Calculated properties

When CrCsI3 (β, Pbcn) is measured, the ordered moment is 3.16 μB (for Cr, 1.2 K, neutron diffraction). According to r2SCAN+rVV10, CrCsI<sub>3</sub> (Pm-3m) has a maximum magnetic moment on an individual atom of 3.81 μ_B, a μ<sub>0M</sub> of 0.25 T, a magnitude of the spin polarisation of the Fermi-level density of states of 100 % and an E(lowest non-FM order) − E(FM) of 95 meV per magnetic atom.
At the r2SCAN meta-GGA level, PdCoO<sub>2</sub> (P6<sub>3</sub>/mmc) (remark: the magnetic order is undecided) shows a maximum magnetic moment on an individual atom of 0.06 μ_B, a μ<sub>0M</sub> of 0.02 T, a magnitude of the spin polarisation of the Fermi-level density of states of 3 % and an E(lowest non-FM order) − E(FM) of 1 meV per magnetic atom.
According to r2SCAN meta-GGA, ScYSe<sub>2</sub> (P6<sub>3</sub>/mmc) (remark: the magnetic order is undecided) has a maximum magnetic moment on an individual atom of 0.24 μ_B, a μ<sub>0M</sub> of 0.11 T, a magnitude of the spin polarisation of the Fermi-level density of states of 13 % and an E(lowest non-FM order) − E(FM) of 2 meV per magnetic atom.
According to r2SCAN+rVV10, AgSc<sub>4</sub>C<sub>2</sub>I (R-3m) has a maximum magnetic moment on an individual atom of 0.11 μ_B, a μ<sub>0M</sub> of 0.07 T and a magnitude of the spin polarisation of the Fermi-level density of states of 9 %.
When Fe2Hf (Fd-3m) is measured, the saturation moment per atom is 1.12 μB (4.2 K, saturation magnetization). According to r2SCAN meta-GGA, cubic Laves phase Fe<sub>2</sub>Hf has a maximum magnetic moment on an individual atom of 2.46 μ_B, a μ<sub>0M</sub> of 0.99 T, a magnitude of the spin polarisation of the Fermi-level density of states of 5 % and an E(lowest non-FM order) − E(FM) of 116 meV per magnetic atom.
According to r2SCAN+rVV10, Ru<sub>3</sub>WV<sub>4</sub> (Im-3m) has a maximum magnetic moment on an individual atom of 0.42 μ_B, a μ<sub>0M</sub> of 0.14 T, a magnitude of the spin polarisation of the Fermi-level density of states of 60 % and an E(lowest non-FM order) − E(FM) of 3 meV per magnetic atom.
According to r2SCAN+U, UZnLi<sub>2</sub>O<sub>4</sub> (Cm) has a maximum magnetic moment on an individual atom of 1.62 μ_B, a μ<sub>0M</sub> of 0.00 T and an E(lowest non-FM order) − E(FM) of -0.9 meV per magnetic atom.
According to BEEF-vdW, AgLaH<sub>3</sub> (Pm-3m) has a maximum magnetic moment on an individual atom of 0.26 μ_B, a μ<sub>0M</sub> of 0.12 T, a magnitude of the spin polarisation of the Fermi-level density of states of 31 % and an E(lowest non-FM order) − E(FM) of 10 meV per magnetic atom.
In the lab, FeF2 (P42/mnm) shows an ordered moment of 4.05 μB (for Fe, at a low temperature). In the lab, FeF2 (amorphous) shows a saturation moment per atom of 1.3 μB (film, approximate; saturated at high field, below 21 K, magnetization). According to r2SCAN+U, FeF<sub>2</sub> (Pbca) has a maximum magnetic moment on an individual atom of 3.47 μ_B, a μ<sub>0M</sub> of 0.00 T and an E(lowest non-FM order) − E(FM) of -15 meV per magnetic atom.
According to r2SCAN+U, Mn<sub>2</sub>NiLiO<sub>6</sub> (R3) has a maximum magnetic moment on an individual atom of 2.54 μ_B, a μ<sub>0M</sub> of 0.00 T and an E(lowest non-FM order) − E(FM) of -3 meV per magnetic atom.
According to r2SCAN meta-GGA, FeCrAs<sub>4</sub> (P2/m) has a maximum magnetic moment on an individual atom of 2.51 μ_B, a μ<sub>0M</sub> of 0.00 T, a magnitude of the spin polarisation of the Fermi-level density of states of 0.0 % and an E(lowest non-FM order) − E(FM) of -67 meV per magnetic atom.
According to r2SCAN meta-GGA, spinel V<sub>2</sub>CuS<sub>4</sub> has a maximum magnetic moment on an individual atom of 1.47 μ_B, a μ<sub>0M</sub> of 0.29 T, a magnitude of the spin polarisation of the Fermi-level density of states of 99 % and an E(lowest non-FM order) − E(FM) of 13 meV per magnetic atom.